DFT results

Task: estimate the rev-vdW-DF2 result for WSSe (P3m1, No. 156) (+2.4% biaxial strain in the (0001) plane).
Answer: volume 20.2 Å³/atom

Q: What does PBEsol+D3(BJ) give for Li<sub>2</sub>CdSiSe<sub>4</sub> (I-4, No. 82)?
A: The volume is 22.9 Å³/atom.

Task: estimate the DFT-PBE result for zirconium chromium oxide (ZrCrO<sub>2</sub>) (P-6, No. 174).
Answer: volume 11.7 Å³/atom

Q: What does DFT-PBEsol give for TlPbI<sub>2</sub>Br (P4/mmm, No. 123)?
A: The volume is 44.8 Å³/atom.

Task: estimate the DFT-r2SCAN result for vanadium molybdenum nitride (VMoN<sub>2</sub>) (P-6m2, No. 187) (+2% biaxial strain in the (0001) plane).
Answer: volume 9.6 Å³/atom

Experimentally, InN (P63mc) has a volume of 15.39 Å³/atom (diffraction).
Q: What does DFT-PBEsol give for wurtzite InN (P63mc)?
A: The volume is 15.4 Å³/atom.

Q: What does DFT-PBE give for MgZnSi2O6 (R3)?
A: The volume is 9.3 Å³/atom.

Q: What does PET-MAD-S 1.6 (machine-learned potential) give for tungsten semicarbide (Pbcn, No. 60) (+2.4% uniaxial strain along [001])?
A: The volume is 12.6 Å³/atom.

Q: What does PET-MAD-S 1.6 (machine-learned potential) give for Sc5GaN6 (P2/m)?
A: The volume is 11.0 Å³/atom.

When unstrained PtSi (Pnma) is measured, the volume is 14.79 Å³/atom (diffraction).
Task: estimate the DFT-r2SCAN result for orthorhombic platinum monosilicide (Pnma, No. 62) (-3.6% biaxial strain in the (001) plane).
Answer: volume 14.5 Å³/atom

Q: What does DFT-PBEsol give for Cd5SSe4 (R3m) (+1% biaxial strain in the (001) plane)?
A: The volume is 27.8 Å³/atom.

Q: What does DFT-PBEsol give for Ta3NbN4O4 (Cm)?
A: The volume is 13.4 Å³/atom.